Calculated properties

* N5NbTi4 (I4/m, no. 87), (001) in-plane biaxial strain of +1.5%: PET-OMat-S (machine-learned potential) energy relative to the unstrained structure 7.898 meV per atom, mean in-plane stress σ∥ (positive = tensile) 8.202 GPa
* layered perovskite Sr2MoO4 (I4/mmm), -2.4% uniaxial strain along [110]: PBEsol volume 13.6 Å³ per atom
* O5Ta2 (Cmmm, no. 65), P2/m before relaxation: HSEsol calculated energy gap 3.48 eV; vs measured: O5Ta2 (Amm2): band gap = 4.0 eV (powder, diffuse reflectance)
* CeLa3O4 (Amm2, no. 38), P = 15 GPa: SevenNet-l3i5 (machine-learned potential) volume 18.1 Å³ per atom
* AsGaPSb (R3m, no. 160): PBEsol mass per unit volume 4.647 g/cm^3, mean nearest-neighbour (NN) spacing 2.464 Å, lattice parameter along the a axis 3.907 Å, unit-cell edge length c 24.11 Å, mean Sb-site bond distance (CN = 4) 2.837 Å
* P2S6TiV, nanosheet, biaxial in-plane strain ε = +0.8%: PBE (remark: doubtful) total magnetic moment per atom 0.10 μ_B/atom
* WTiS3Te (P3m1): rev-vdW-DF2 volume 20.1 Å³ per atom
* MoSe3TeW (P3m1, no. 156): r2SCAN+rVV10 (remark: doubtful: it includes the strain energy of another functional's geometry) ΔHf -0.52 eV atom⁻¹